Simulation summary

[PBEsol] CuBiOTe in P4/nmm, neutral Cu-on-Te antisite, 32-atom cell: average outward displacement of the defect's nearest neighbors = -0.209 Å, largest host-atom relaxation distance = 0.210 Å
[PBE] beta-Cu2P2O7: formation energy = -1.6 eV atom⁻¹
[HSE06@PBE] 2H-WTe2 in P63/mmc, freestanding sheet, 4 layers thick: calculated electronic band gap = 1.3 eV; vs measured: WTe2 (1T' monolayer, Pmn21): band gap 0.06 eV (monolayer, film, doped, ARPES)
[r2SCAN+rVV10+SOC] TiNbB2 (010) in Amm2, 9.8-Å-thick slab: work function = 4.0 eV
[PBE] PdNiGe (001) in P4/nmm, 6.2-Å-thick slab (remark: doubtful): DOS within ~0.2 eV of E_F = 0.135 states/eV per atom
[MACE-MPA-0 (machine-learned potential)] InGaAl3As5 in R3m: average volume per atom = 25 Å3/atom
[vdW-DF-C09] RhMnS4 in P21/c, (010) surface, 5.5 Å film (remark: doubtful): calculated electronic band gap = 0.0 eV
[PBEsol] InGa2B2P5 in I-4m2: lattice parameter a = 3.579 Å, unit-cell parameter c = 26.85 Å, density ρ = 4.159 g/cc, mean nearest-neighbour (NN) spacing = 2.180 Å, shortest nearest-neighbor distance = 2.069 Å
[PBE] Al3N2P in Imm2, (100) surface, 10.0 Å film: EA = 3.7 eV
[PBE0@PBE] Ga3P2As in Cm, (010) surface, 5.8 Å film: calculated electronic band gap = 1.6 eV
[PBE] RbK3Bi8 in P-4m2: average volume per atom = 38 Å3/atom
[PET-MAD-S 1.6 (machine-learned potential)] ordered Hf0.5Ti0.5O2 in P-421m, neutral point defect Ti(Hf), 24-atom cell, chemical potentials of the pure elements: formation energy E_f = 1.4 eV